r2SCAN gives Fe5Si (space group P4/mmm) a m(Si) of -0.12 μ_B.
r2SCAN+rVV10 shifted to the HSE06 gap predicts that RbNdSe2 (space group R-3m) has a long-wavelength limit of the optical refractive index n∞ of 2.27, a high-frequency relative permittivity of 5.15, a real refractive index (589 nm) of 2.42, a double refraction at long wavelengths of 0.121, a birefringence value (Δn) at λ = 589 nm of 0.169 and a Vd of 10.
r2SCAN+U predicts that BiFeO3 (space group R3m) has a G of 33.6 GPa, a Young's modulus (Y) of 90.8 GPa, a Poisson ratio of 0.35, a calculated density of 7.99 g/cc, a B of 101 GPa and a universal anisotropy index A^U of 6.5. In the lab, BiFeO3 (R3c) shows a density of 8.4 g/cm³ and a bulk modulus of 100 GPa (powder, synchrotron XRD in a diamond anvil cell at room temperature).
r2SCAN predicts that ZnGeTeO6 (space group #163) has a G of 67.0 GPa, a Young's modulus (Y) of 176 GPa, a Poisson ratio of 0.31, a calculated density of 6.19 g/cc, a B of 144 GPa and a universal anisotropy index A^U of 1.1.